Computed values

SrCdBiF (P4/nmm), uniaxial strain ∥ [110]: +2% | r2SCAN+D3(BJ)-ATM | energy relative to the unstrained cell: 1.284 meV/atom | uniaxial stress, positive in tension: 0.842 GPa
Cu2CdGeS2Se2 (Fmm2) | r²SCAN (remark: without LO-TO splitting) | highest zone-center phonon frequency: 340 cm⁻¹
Ga2PbBr6 (R3) | LDA | formation energy: -1.1 eV per atom
stannite Cu2CdSnSe4 | r²SCAN | lowest optical phonon at the zone centre (negative if imaginary): 47.90 cm⁻¹
K2Ba2BiSb (P-4m2), (1,1) superlattice | GGA-PBEsol | theoretical band gap: 0.9 eV
β-Ga2O3 (C2/m) | HSE | volume: 11 Å³ per atom [experiment: volume 10.44 Å³/atom (273 K, diffraction)]
Hf3TiP4 (P3m1) | rev-vdW-DF2 | density of states within about 0.2 eV of the Fermi level: 0.288 states/eV per atom
KNa2LaI6 (R3), +1% isotropic strain within the (0001) plane | HSE | theoretical smallest direct gap: 4.614 eV
Al3Ga2NPAs3 (Cm) | PET-OMat-S (machine-learned potential) | longitudinal speed of sound in a polycrystal: 5.853 km/s | transverse speed of sound in a polycrystal: 3.397 km/s | elastic Debye temperature: 412.7 K
Zr2TiGa (P4/mmm), in the Zr2TiSn lattice | r2SCAN+D3(BJ)-ATM (remark: doubtful) | mean Fermi velocity: 2.451 10⁵ m/s
BaO2 (Cmcm), uniaxial strain ∥ [010]: -3.6% | GAM | static dielectric constant: 9 [experiment: unstrained BaO2 (I4/mmm): static permittivity 10.7 (298 K, at 2 MHz)]
Cs2SrMg2S4 (C2/m), -0.8% isotropic strain within the (001) plane | optB86b-vdW | theoretical smallest direct gap: 2.693 eV
LuRu3B (Pm-3m) | mBEEF | volume: 14 Å³ per atom
SrCu2SiS4 (I-42m), +3.6% biaxial strain in the (001) plane, other dimensions held | SevenNet-0 (machine-learned potential) (remark: without LO-TO splitting) | highest zone-center phonon frequency: 433 cm⁻¹
BaPbSe2 (R-3m) | PET-MAD-S 1.6 (machine-learned potential) | shear modulus (Hill average): 25.29 GPa | Young's modulus (Hill average): 63.60 GPa | elastic constant C11: 75.53 GPa | elastic constant C12: 23.59 GPa | elastic constant C13: 32.34 GPa | elastic constant C33: 65.69 GPa
MgYZn2Ga (I-4m2), in the MgYZn2Pb lattice | GGA-PBEsol (remark: without LO-TO splitting) | highest zone-center phonon frequency: 229 cm⁻¹
ZnGeO3 ilmenite, +3% isotropic strain within the (11-20) plane | GGA-PBEsol (remark: doubtful: a label or description may not fit the structure that was computed) | volume: 10 Å³ per atom
Zr3Sc2Zn (P4/mmm) | HSE | theoretical band gap: 0.0 eV
In2Al2PSbAs2 (Pm) | GGA-PBEsol | mean electron effective mass: 0.07 electron masses
CuGePTe (R3m) | vdW-DF3-opt2 | formation energy: 0.0 eV per atom
LiRh2In (Fm-3m) | vdW-DF-cx | lowest optical phonon at the zone centre (negative if imaginary): 142.6 cm⁻¹
scheelite-type LuVO4, at p = 20 GPa | HSE | lowest optical phonon at the zone centre (negative if imaginary): 127.4 cm⁻¹
In2Ga2As3Sb (P3m1), +1% biaxial strain in the (0001) plane | r²SCAN | lattice constant a: 4.271 Å | lattice constant c: 13.99 Å | density: 5.377 g/cm³ | mean distance to the nearest neighbour: 2.561 Å | shortest distance from As to its first shell of neighbours: 2.474 Å | longest distance from As to its first shell of neighbours: 2.634 Å
AuYTe2 (R3m), in the AgYTe2 lattice | LDA | density of states within about 0.2 eV of the Fermi level: 0.391 states/eV per atom | mean Fermi velocity: 1.551 10⁵ m/s
Ba2Ag5YSe5S (Cm) | SevenNet-0 (machine-learned potential) | volume: 26 Å³ per atom
TaPt (Cmcm) | HSE | volume: 17 Å³ per atom
LaBrI2 (P21/m) | r2SCAN+D3(BJ) (remark: doubtful) | mean electron effective mass: 3.15 electron masses
CsOsF6 (R-3m) | SOGGA | theoretical band gap: 1.2 eV
Hf2NbC3 (P-3m1), uniaxial strain ∥ [0001]: +1.6% | HSE (remark: without LO-TO splitting) | highest zone-center phonon frequency: 659 cm⁻¹
Nb2Ti3Mn (R-3m) | HSEsol | shear modulus (Hill average): 82.57 GPa | Young's modulus (Hill average): 213.9 GPa | elastic constant C11: 282.8 GPa | elastic constant C12: 86.30 GPa | elastic constant C13: 134.1 GPa | elastic constant C33: 304.7 GPa
Sn2S3Se (C2/m) | rVV10 | volume: 25 Å³ per atom
Mg5SSe4 (Immm) | LAK (remark: doubtful: it includes the strain energy of another functional's geometry) | formation energy: -1.4 eV per atom